Computed values

CaO$_{2}$ (calcium dioxide) (No. 33), (001) biaxial strain, ε = -2%
functional: DFT-r2SCAN
cell parameter a: 6.895 Å
unit-cell edge length b: 3.509 Å
c lattice constant: 6.022 Å
density: 3.285 g/cm3
avg. NN distance r$_{NN}$: 1.777 Å
shortest Ca–neighbor distance in the first coordination shell: 2.348 Å
experimental value: CaO2 (Pna21): a = 7.103, b = 3.594, c = 5.926 Å (synchrotron powder X-ray diffraction, on the paper's own axes); unstrained CaO2 (I4/mmm): density = 3.23 g/cm³

Na$_{2}$ZrF$_{6}$ (sodium hexafluorozirconate(IV)) (No. 189)
functional: DFT-HSE06
calculated band gap E$_{g}$: 9.0 eV

HgZnSTe (No. 24)
functional: DFT-r2SCAN
formation energy from the elements: -0.5 eV/atom

BeMg$_{3}$Te$_{2}$S$_{2}$ (No. 8)
functional: WC
remark: doubtful: it includes the strain energy of another functional's geometry
mixing energy relative to BeMg$_{3}$Te$_{4}$ and BeMg$_{3}$S$_{4}$ in the Cm structure: 60.09 meV atom⁻¹

zinc-blende CdSe (F-43m)
functional: DFT-PBEsol
directionally averaged lattice thermal conductivity κ$_{L}$ at 300 K: 8.885 W/mK
average κ$_{L}$ at 300 K (isotopically pure): 9.203 W/mK
experimental value: CdSe (P63mc): thermal conductivity = 7.2 W/(m K) (polycrystal, 295 K, less the electrons' part, laser flash)

Y-Mn-Al compound YMnAl$_{2}$ (No. 63)
functional: DFT-HSE06
magnetic moment: 0.9 μ_B/atom

SrRuO$_{3}$ (monostrontium ruthenate) (No. 140), [001] axis strained uniaxially by +1%
functional: DFT-PBEsol
magnetic moment: 0.3 μ_B/atom
experimental value: unstrained SrRuO3 (orthorhombic distorted perovskite (GdFeO3 type), Pnma): saturation moment per atom = 0.28 μB (high-field magnetization)

SnSeS (No. 10)
functional: DFT (LDA)
remark: doubtful: it includes the strain energy of another functional's geometry
formation energy from the elements: -0.4 eV/atom

InCdBiBr6 (P312)
functional: DFT-PBEsol
Debye temperature from elastic constants: 106.9 K

CdYSn2 (P4/mmm)
functional: SCAN
calculated band gap E$_{g}$: 0.0 eV

LaScO$_{3}$ (lanthanum scandium oxide) (No. 148)
functional: SG4
direction-averaged optical dielectric constant: 4.797
long-wavelength index of refraction (isotropic average): 2.190
birefringence (n$_{e}$ − n$_{o}$): -0.053
experimental value: LaScO3 (Pnma): refractive index = 2.15 (film, ellipsometry at 400 nm)

CsK$_{4}$CuO$_{2}$S (No. 123)
functional: HISS+SOC
calculated band gap E$_{g}$: 3.2 eV